DFT results

Q: What does HISS+SOC give for rubidium cadmium chloride (Rb<sub>3</sub>Cd<sub>2</sub>Cl<sub>7</sub>) in I4/mmm?
A: The calculated E<sub>g</sub>^dir is 5.194 eV, the modulus of rigidity (Hill average) is 10.80 GPa, the Young's modulus (Voigt–Reuss–Hill average) is 28.37 GPa, the single-crystal elastic constant C11 is 48.48 GPa, the single-crystal elastic constant C12 is 12.69 GPa and the single-crystal elastic constant C13 is 15.67 GPa.

Task: estimate the r²SCAN+rVV10 result for BaTlO6I in P312.
Answer: CBM effective mass 0.46 m_e

Task: estimate the rVV10 result for Ta<sub>2</sub>PtAl<sub>3</sub> intermetallic in R-3m (on the lattice of Ta2CoAl3).
Answer: DOS near E<sub>F</sub> (about ±0.2 eV) 0.418 states/eV per atom

Q: What does PBEsol+SOC give for calcium cobalt silicide (CaCo<sub>2</sub>Si<sub>2</sub>) in I4/mmm?
A: The DOS near E<sub>F</sub> (about ±0.4 eV) is 0.521 states/eV per atom.

Q: What does r²SCAN+SOC give for La<sub>2</sub>CaAl intermetallic in P4/mmm?
A: The formation energy per atom is -0.2 eV/atom.

Q: What does HSE give for molybdenum arsenide (MoAs) in P-6m2 (on the lattice of MoP)?
A: The calculated electronic band gap is 0.0 eV.

Task: estimate the GW (G₀W₀@r²SCAN) result for CuYTe2 in R3m.
Answer: calculated electronic band gap 0.7 eV
In experiments on CuYTe2 (low-temperature trigonal, P-3m1), the band gap is 0.6 eV (ceramic).

Task: estimate the optB88-vdW result for A15 Fe.
Answer: DOS near E<sub>F</sub> (about ±0.4 eV) 1.343 states/eV per atom, DOS spin polarization near E<sub>F</sub> 15.37 % and highest spin moment of any atom 2.255 Bohr magnetons
In the lab, Fe (γ (fcc)) shows an ordered moment of 0.7 μB (for Fe, precipitates in fcc copper, 1.5-4.6 K, neutron diffraction).

Task: estimate the HSE result for thallium lithium yttrium iodide (Tl<sub>2</sub>LiYI<sub>6</sub>) in Fm-3m.
Answer: calculated E<sub>g</sub>^dir 3.381 eV

Q: What does GGA-PBEsol give for scandium zirconium nitride (ScZr<sub>2</sub>N<sub>3</sub>) in P-3m1 (remark: doubtful: two programs disagree under PBEsol)?
A: The formation energy per atom is -2.0 eV/atom.

Task: estimate the HSE result for HfTi<sub>2</sub>Pt<sub>9</sub> intermetallic in P-3m1.
Answer: DOS near E<sub>F</sub> (about ±0.4 eV) 0.313 states/eV per atom, highest Γ-point phonon frequency of the simulation cell 217.0 1/cm and energy relative to the composition-weighted average of TiPt<sub>3</sub> and HfPt<sub>3</sub> in their Pm-3m forms 9.311 meV per atom

Task: estimate the HSE12s result for Zr<sub>2</sub>PdAl<sub>3</sub> intermetallic in R-3m.
Answer: DOS near E<sub>F</sub> (about ±0.2 eV) 0.646 states/eV per atom

Task: estimate the SevenNet-l3i5 (machine-learned potential) result for potassium silver chloride (KAg<sub>2</sub>Cl<sub>3</sub>) in Immm.
Answer: incompressibility 24 GPa

Q: What does PET-MAD-S 1.6 (machine-learned potential) give for silver cadmium zirconium sulfide (Ag<sub>2</sub>CdZrS<sub>4</sub>) in I-42m (-1% biaxial strain in the (100) plane) (remark: without LO-TO splitting)?
A: The highest optical phonon frequency at Γ is 364 1/cm.

Task: estimate the r²SCAN+rVV10 result for CuHfSiP in P4/nmm.
Answer: V/N 15 Å^3/atom

Q: What does GGA-PBEsol give for BeCd2ZnTe4 in R3m (+1% biaxial strain in the (0001) plane) (remark: without LO-TO splitting)?
A: The highest optical phonon frequency at Γ is 461 1/cm.